Calculated properties

[PET-OMat-S (machine-learned potential)] CuPt-ordered In₀.₅Ga₀.₅Sb, +0.75% biaxial strain parallel to (0001) (remark: without LO-TO splitting): highest Γ-point phonon frequency = 191 cm^-1
[DFT (PBE)] LiCdF₃ in Pm3̄m, cubic (remark: without LO-TO splitting): highest Γ-point phonon frequency = 445 cm^-1
[DFT-LDA] B2 ZrRu in Pm3̄m, cubic (remark: without LO-TO splitting): highest Γ-point phonon frequency = 193 cm^-1
[DFT (PBE)] BaScGeH in P-6m2 (remark: without LO-TO splitting): highest Γ-point phonon frequency = 739 cm^-1
[DFT (PBEsol)] rock-salt TiC in Fm3̄m, cubic, ε_[001] = +1%, uniaxial (remark: without LO-TO splitting): highest Γ-point phonon frequency = 544 cm^-1
[DFT (PBE)] TiNbRu₂ in Fm3̄m, cubic, pressurized to 5 GPa (remark: without LO-TO splitting): highest Γ-point phonon frequency = 225 cm^-1
[DFT (PBEsol)] CuO in P4₂/mmc, tetragonal (remark: without LO-TO splitting): highest Γ-point phonon frequency = 548 cm^-1; vs experimental value: CuO (monoclinic tenorite, C2/c): highest zone-centre phonon = 633.5 cm⁻¹ (powder, in situ Raman)
[MACE-MPA-0 (machine-learned potential)] hexagonal diamond Si in P6₃/mmc, hexagonal, (0001)-plane biaxial strain: +4.5%, cell clamped out of plane (remark: without LO-TO splitting): highest Γ-point phonon frequency = 401 cm^-1; vs experimental value: unstrained Si (4-layer polytype, P63/mmc): highest zone-centre phonon = 516 cm⁻¹ (powder, Raman at room temperature)
[DFT (PBEsol)] Ga₂AlN₃ in Immm, orthorhombic, uniaxially strained by -3% along [100], zero transverse strain (remark: without LO-TO splitting): highest Γ-point phonon frequency = 637 cm^-1
[PET-OMat-S (machine-learned potential)] AuLi2AsS4 in P-42m (remark: without LO-TO splitting): highest Γ-point phonon frequency = 364 cm^-1
[DFT (PBEsol)] VF2 in P42/mnm, +1% biaxial strain in the (001) plane (remark: without LO-TO splitting): highest Γ-point phonon frequency = 458 cm^-1
[SevenNet-0 (machine-learned potential)] tetragonal LaC₂ in I4/mmm, tetragonal (remark: without LO-TO splitting): highest Γ-point phonon frequency = 1668 cm^-1